| Compound | Space group | Case | Theory | Remark | Result | observed |
|---|---|---|---|---|---|---|
| (110) tetragonal YInN₂ surface | P4/mmm, No. 123 | d_slab = 7.2 Å | PW91 | doubtful | average DOS within approximately ±0.2 eV of the Fermi level 0.077 states/eV per atom | - |
| Hf2SnSiO8 | I-4m2 | neutral Hf vacancy (8-fold site), 24-atom cell, from the pure elements | PBEsol | doubtful: it includes the strain energy of another functional's geometry | formation enthalpy 17.6 eV | - |
| trigonal WSSe | P3̄m1, No. 164 | two-dimensional structure, 3-layer stack | PBE+D3(BJ) | - | cleaving energy 0.6 J/m² | - |
| LiB4Ge | Pmmm | Pb substituting for Li, 1 in 4 | PBE | - | substitution energy E_sub 2.3 eV | - |
| tetragonal HfZrGeSiO₈ | I4̄, No. 82 | - | PBEsol | - | average electronic part of the relative permittivity 4.633; zero-frequency electronic refractive index (directional average) 2.152; refractive index difference n_e − n_o -0.040 | - |
| trigonal Ti₄Cr₂CN | P3̄m1, No. 164 | neutral nitrogen vacancy defect (Vac_N), 32-atom supercell, elemental reference states | r²SCAN | doubtful: it includes the strain energy of another functional's geometry | formation enthalpy 4.1 eV | - |
| trigonal platinum disulphide | P3̄m1, No. 164 | two-dimensional structure, number of layers: 1 | LAK | doubtful: it includes the strain energy of another functional's geometry | E_f -0.5 eV/atom | - |
| Co4Al3Fe | Im-3m | neutral Fe vacancy, 32-atom cell, from the pure elements | PBE | - | formation enthalpy 2.4 eV | - |
| aluminium arsenide | - | slab cut parallel to the (110) plane, thickness t ≈ 10 Å | PBE | - | valence band maximum below the vacuum level 5.3 eV | - |
| (0001) alpha-quartz germanium(IV) oxide surface | P3₁21, No. 152 | d_slab = 5.8 Å | HSE06 | - | E_vac − E_CBM 5.9 eV | - |
| TiSnSe4 | P2/m | - | PBE | - | average DOS within approximately ±0.2 eV of the Fermi level 0.292 states/eV per atom | - |
| (010) orthorhombic NbWB₂ surface | Amm2, No. 38 | d_slab = 4.8 Å | LDA | - | average DOS within approximately ±0.2 eV of the Fermi level 0.750 states/eV per atom | - |
| monoclinic Hf₂TiCo₃Ge₂Si | Pm, No. 6 | - | MACE-MPA-0 (machine-learned potential) | - | Voigt–Reuss–Hill shear modulus 79.61 GPa; isotropic Young's modulus in the Voigt–Reuss–Hill (VRH) scheme 207.2 GPa; frequency of the highest optical mode at Γ in the computed cell 377.0 cm^-1; alloy formation enthalpy from the P3 parent compounds Ti₃Co₃Ge₂Si and Hf₃Co₃Ge₂Si 1.307 meV atom⁻¹ | - |
| (100) orthorhombic dirubidium trisulfide surface | Cmc2₁, No. 36 | d_slab = 15.1 Å | PBE+D3(BJ) | doubtful: it includes the strain energy of another functional's geometry | surface energy per unit area 0.4 J/m² | - |
| trigonal ScGe₂SbTe₅ | P3m1, No. 156 | substitutional aluminum on the germanium site (Al_Ge) (site 1 of 2), substituted fraction x = 1/8 | LDA | doubtful | total spin magnetic moment of the cell 0.486 μB; highest spin moment of any atom 0.121 μB | - |
| CaAl2PbSi | P3m1 | (11-20) surface, 8.7 Å film | revPBE | - | theoretical minimum vertical band gap 0.442 eV | - |
| Hf2Sn2Se3S5 | Cm | - | PET-OMAD-S+D3(BJ) (machine-learned potential) | - | E_f -1.0 eV/atom | - |
| 6H-Ba₄Ta₂O₉ | P6₃/m, No. 176 | substitutional lanthanum on the barium site (La_Ba) (site 3 of 3), substituted fraction x = 1/8 | PBE | doubtful | total spin magnetic moment of the cell 0.249 μB; highest spin moment of any atom 0.048 μB | - |
| CoNiSi2 | Pmc21 | - | rev-vdW-DF2 | - | average DOS within approximately ±0.2 eV of the Fermi level 0.329 states/eV per atom | - |
| YSc2InN4 | I-4m2 | neutral Y vacancy, 32-atom cell | PW91 | doubtful: the moment doesn't fit the electron count, so bands are partly filled on this k-mesh | total spin magnetic moment of the cell 1.245 μB; highest spin moment of any atom 0.167 μB | - |
| WMo2 | P-3m1 | Nb substituting for W, under +1.2% of biaxial strain in the (0001) plane ({111} on the underlying cubic axes), 25% Nb | PBEsol | - | a 4.493 Å; unit-cell edge length c 2.706 Å; mean distance between the dopant and its 8 nearest neighbours 2.748 Å; volume change per atom 0.500 % | - |
| (100) MnP-type palladium monosilicide surface | Pnma, No. 62 | d_slab = 8.3 Å | PBE | - | work function φ 4.8 eV | - |
| 3R-gallium monoselenide | - | two-dimensional structure, 4-layer stack | PBE+D3(BJ) | - | theoretical band gap E_g 1.1 eV | GaSe (R3m): band gap 3.0 eV (film, doped, 2 layers, 77 K, Scanning tunnelling spectroscopy) |
| tetragonal LiCu₃ | I4/mmm, No. 139 | neutral copper vacancy defect (Vac_Cu) (site 2 of 2), 32-atom supercell | r²SCAN | - | mean outward relaxation of the nearest neighbours around the defect -0.007 Å; max. displacement of host atoms 0.136 Å | - |